PET-OMat-S (machine-learned potential) predicts that rhombohedral HfPtS2 (space group R-3m) has a volume of 20.3 Å³/atom.
r²SCAN predicts that WC-type zirconium monotelluride (+0.8% (10-10) biaxial strain) has a volume of 24.5 Å³/atom. Experimentally, unstrained ZrTe (P-6m2) has a volume of 23.68 Å³/atom (diffraction).
GGA-PBEsol gives triclinic ZnIn3AsTe4 (space group P1) a volume of 31.7 Å³/atom.
PET-OMAD-S (machine-learned potential) gives hexagonal TiVB4 (space group P6/mmm) ((2,2) superlattice) a volume of 8.0 Å³/atom.
PBEsol+D3 gives Cs2SiGeH6 (space group Pm) a volume of 19.6 Å³/atom.
SevenNet-l3i5 (machine-learned potential) predicts that tetragonal Ag8Al (space group I4/mmm) has a volume of 17.7 Å³/atom.
r2SCAN+D3(BJ)-ATM gives tetragonal Si2CGe (space group P-4m2) a volume of 14.9 Å³/atom.
HSE predicts that monoclinic Pb2MgSnSe4 (space group P2/m) has a volume of 26.6 Å³/atom.
r2SCAN-L predicts that tetragonal Ru2IrSi3 (space group P4/mmm) has a volume of 12.9 Å³/atom.
HISS predicts that B20 ruthenium monosilicide (-1.5% uniaxial deformation along [001]) has a volume of 12.6 Å³/atom.
HSE12+SOC gives monoclinic Ba2PdPtH8 (space group C2/m) a volume of 14.3 Å³/atom.
GGA-PBEsol gives WV2TaC4 (space group R3m) a volume of 9.7 Å³/atom.
MACE-MPA-0 (machine-learned potential) predicts that SrHfO3 (space group Cmcm) has a volume of 13.7 Å³/atom.
PET-OMat-S (machine-learned potential) gives Cu2Sb-type MnAlGe (space group P4/nmm) (at 10 GPa) a volume of 13.8 Å³/atom. Measurements on MnAlGe (P4/nmm) at ambient pressure find a volume of 15.15 Å³/atom (diffraction).
rVV10 predicts that trigonal Bi2STeCl2 (space group P3m1) (-1% uniaxial deformation along [0001]) has a volume of 30.8 Å³/atom.
HSE12s predicts that orthorhombic Pd6In3Ti2Ga (space group Cmmm) has a volume of 16.3 Å³/atom.
GGA-PBEsol gives tetragonal TaIrAl (space group I4mm) a volume of 15.0 Å³/atom.
r²SCAN gives tetragonal Ti4MoPd (space group P4/mmm) a volume of 16.0 Å³/atom.
vdW-DF3-opt2 predicts that cubic ordered Mg0.25Zn0.75Te (space group P-43m) has a volume of 29.8 Å³/atom.
PET-OMAD-S (machine-learned potential) predicts that Ge4S2SeTe (space group Cm) has a volume of 22.1 Å³/atom.
r2SCAN+rVV10 predicts that rhombohedral Cs2Pb2O3 (space group R-3m) has a volume of 26.4 Å³/atom.
GGA-PBEsol predicts that trigonal CsScSe2 (space group P-3m1) has a volume of 28.3 Å³/atom.
PBEsol+D3(BJ) gives orthorhombic cadmium diphosphide (space group Pna21) (-0.5% uniaxial deformation along [010]) a volume of 22.1 Å³/atom. In the lab, unstrained CdP2 (Pna21) shows a volume of 23.07 Å³/atom (diffraction).
GGA-PBEsol predicts that CrMo2Ru6Si3 (space group Immm) has a volume of 13.2 Å³/atom.
CHGNet 0.3.0 (machine-learned potential) gives trigonal Cu2NiO2 (space group P-3m1) (remark: doubtful: it relaxed to a cell whose proportions differ from the given one's by over 8%) a volume of 10.2 Å³/atom.
rVV10 predicts that rhombohedral SnGeTe3 (space group R-3) has a volume of 32.9 Å³/atom.
OFR2 gives hexagonal Li7Sb (space group P-6m2) a volume of 18.4 Å³/atom.
HSE gives tetragonal V4CrNi (space group P4/mmm) a volume of 12.2 Å³/atom.
GGA-PBEsol predicts that tetragonal AlB2N2P (space group I-4m2) (-1.5% uniaxial deformation along [110]) has a volume of 9.2 Å³/atom.
HSE03 predicts that tetragonal LiCd2GaS4 (space group I-42m) (-3% (001) biaxial strain) has a volume of 22.3 Å³/atom.
optB88-vdW predicts that rhombohedral Al5N2As3 (space group R3m) has a volume of 18.2 Å³/atom.
GGA-PBEsol gives BeCd3Te2Se2 (space group Cmm2) a volume of 27.7 Å³/atom.